Calculated properties

formula	space group	system	theory	cell volume per atom [A^3/atom]	measured
rhombohedral ZrO2 (zirconium oxide)	R-3m	-	rVV10	12.9	ZrO2 (P21/c): volume = 11.70 Å³/atom (diffraction)
cubic AlPtCu4 intermetallic	F-43m	-	TPSS	12.6	-
monoclinic Sr4CdHgAs4 (strontium cadmium mercury arsenide)	Cm	(001)-plane biaxial strain: +1%	LDA	27.3	-
orthorhombic CdZn3S4 (cadmium zinc sulfide)	Amm2	-	GGA-PBEsol	21.6	-
monoclinic Nb3WB4 (niobium tungsten boride)	Cm	-	HSE	11.0	-
cubic KBaAs (potassium barium arsenide)	F-43m	-	AFQMC	39.1	-
K2SeO4	I4/mmm	-	r²SCAN	13.5	K2SeO4 (Pnma): volume = 17.19 Å³/atom (diffraction)
BaPtZnIn	R3m	-	r²SCAN	26.7	-
cubic VNi5 intermetallic	F-43m	-	HSE	11.0	-
Ba2SrMn2O8	R-3m	-	PET-OMat-S (machine-learned potential)	15.7	-
hexagonal BaAl2O4 (barium aluminum oxide)	P6_322	-	MACE-MPA-0 (machine-learned potential)	15.5	volume = 14.82 Å³/atom (diffraction)
monoclinic Ga2Te5 (gallium telluride)	C2/m	-	SevenNet-0+D3(BJ) (machine-learned potential)	31.1	-
α-cristobalite AlPO4	-	-	LDA	14.1	AlPO4 (P3121): volume = 12.86 Å³/atom (diffraction)
tetragonal Y4Rh3Pd intermetallic	P4/mmm	-	LDA	19.1	-
Sr3S2Se	P-3m1	-	r²SCAN	28.6	-
orthorhombic Zr5VNb6 intermetallic	Imm2	-	r²SCAN	19.6	-